Simulation summary

Formula; Space group; Case; Method; Result; measured
MoSn2S6 (molybdenum tin sulfide); R-3, rhombohedral; -; PBEsol+DMFT; "largest local d moment surviving at long times in the paramagnet 0.312 Bohr magnetons; max. d-shell μ_inst 1.861 Bohr magnetons; quasiparticle mass renormalisation 1.169"; -
In4HgSeTe2; P2/m, monoclinic; -; HSE06; calculated band gap Eg 0.0 eV; -
La2InTe; P4/mmm; -; HISS; calculated band gap Eg 0.0 eV; -
ZrCu2In; Fm-3m; -; r²SCAN; "density of electronic states g(E) within roughly 0.2 eV on either side of the Fermi level 0.315 states/eV per atom; Fermi-surface average of vF 7.310 10⁵ m/s"; -
intermetallic AuCu4Pd; F-43m, cubic; -; PET-OMat-S (machine-learned potential); ΔHf 0.0 eV/atom; -
Au2HPS4; P1; -; PBEsol; "Hill shear modulus 6.64 GPa; Young's modulus E in the Hill approximation 15.71 GPa; ν (Hill average) 0.184; longitudinal acoustic velocity (polycrystalline average) 1.798 km s⁻¹; aggregate shear-wave velocity VS 1.119 km s⁻¹"; -
intermetallic SrAuAl3; I4mm, tetragonal; -; PET-OMAD-S (machine-learned potential); "Hill shear modulus 34.16 GPa; Young's modulus E in the Hill approximation 87.69 GPa; single-crystal elastic constant C11 103.9 GPa; single-crystal elastic constant C12 35.99 GPa; single-crystal elastic constant C13 57.14 GPa; single-crystal elastic constant C33 102.7 GPa"; -
CsKGaCl5 (cesium potassium gallium chloride); Imm2, orthorhombic; -; HSE06; calculated band gap Eg 4.9 eV; -
ordered AlP0.25As0.5Sb0.25; R3m, rhombohedral; -; LDA; volume 23 Å³ per atom; -
AgCuTl2S4; I-42m; +1.2% biaxial strain in the (001) plane; PBEsol; volume 23 Å³ per atom; -
GaAlBAs3; P3m1, trigonal; under 2.5 GPa; HSE06; calculated direct gap Eg,dir 1.137 eV; -
ordered In0.75Ga0.25P; Amm2, orthorhombic; in the In3GaAs4 lattice; r2SCANh; calculated direct gap Eg,dir 0.921 eV; In0.75Ga0.25P (P63mc): band gap 1.6 eV (nanostructure, 10 K, photoluminescence assigned to band-to-band emission)